Calculated properties

| Formula | Symmetry | System | measured | Method | Remark | Result |
|---|---|---|---|---|---|---|
| paratellurite (tellurium dioxide) | - | +3% biaxial strain parallel to (001) | unstrained TeO2 (alpha-TeO2 (paratellurite), P41212): smallest direct gap = 3.79 eV (powder, diffuse reflectance spectroscopy) | LAK | - | calculated smallest direct gap 3.474 eV |
| copper monoselenide (CuSe) | #12 | - | CuSe (P63/mmc): density = 5.99 g/cm³ (298 K) | r2SCAN | - | density 6.564 g/cm³; mean distance to the nearest neighbour 2.369 Å; lattice constant a 6.913 Å; lattice constant b 3.581 Å; lattice constant c 6.320 Å; β of the conventional cell 112.8 ° |
| triiron boride (Fe3B) | #62 | +1.5% strain along [001], no Poisson relaxation | - | PBEsol | - | density of states within about 0.4 eV of the Fermi level 1.006 states/eV per atom; spin polarisation near the Fermi level 6.87 %; largest spin moment on one atom 2.105 μB; energy relative to the unstrained cell 2.538 meV/atom; uniaxial stress, positive in tension 4.897 GPa |
| Fr4AuBr3 | #65 | - | - | HSE06 | - | volume 52.9 Å³/atom |
| GaPd6Te | #123 | - | - | LDA | - | volume 14.9 Å³/atom |
| Ag2S3 | #43 | - | - | MS1 | doubtful: it relaxed to a cell whose proportions differ from the given one's by over 8% | calculated band gap 1.63 eV |
| C14H24Si2 | C2/m | at 0.5 GPa | - | r2SCAN+rVV10 | doubtful | mean electron mass 2.26 m_e |
| NaCd2InS4 | Cm | - | - | LDA | doubtful | hole mass (harmonic mean over directions) 0.554 m_e |